Calculated properties

GAM predicts that TiCuSiP [P4/nmm] has a volume per atom of 12.3 Å³ per atom.
r2SCAN predicts that CeCu2Si2 [I4/mmm] has a volume per atom of 16.1 Å³ per atom. Measurements on it find a volume of 16.59 Å³/atom (198 K, diffraction).
PBEsol gives Co3Ni2AgSb6 [R-3] a volume per atom of 17.4 Å³ per atom.
r2SCAN gives Li3SbS3 (lithium thioantimonite) [R-3] (ε_biax = +2% in the (0001) plane) (remark: doubtful) a volume per atom of 21.3 Å³ per atom.
OFR2 predicts that Y2TaNbO8 [P2] has a volume per atom of 12.1 Å³ per atom.
EAM (force field) predicts that Co4Pd4Pt5 [I4/m] has a volume per atom of 13.7 Å³ per atom.
BEEF-vdW predicts that In4PbGe3Te4 [Pm] has a volume per atom of 36.1 Å³ per atom.
PET-MAD-S 1.6 (machine-learned potential) gives RbReO4 (rubidium perrhenate) [I4_1/a] a volume per atom of 18.5 Å³ per atom.
r2SCAN+rVV10 predicts that P4SO6 [P2_1/c] has a volume per atom of 15.9 Å³ per atom.
PET-MAD-S 1.6 (machine-learned potential) predicts that MgCd3S2Se2 [R3m] has a volume per atom of 20.9 Å³ per atom.
SOGGA predicts that V4InAlC2 [P-6m2] (at 3 GPa) has a volume per atom of 12.1 Å³ per atom.
SevenNet-0 (machine-learned potential) predicts that KVCl6 [F-43m] (-2% strain applied along the [111] axis) has a volume per atom of 30.6 Å³ per atom.
r2SCAN gives Ca5Ir3S12 [P-62m] a volume per atom of 20.3 Å³ per atom.
OFR2 predicts that Mg2Sc2Ta [I4/mmm] has a volume per atom of 21.4 Å³ per atom.
PBE0-1/3 predicts that Cu2HgSiSTe3 [Cm] has a volume per atom of 25.6 Å³ per atom.
r2SCAN gives Ca2CrP3 [P-1] (ε_biax = -1% in the (001) plane) a volume per atom of 20.2 Å³ per atom.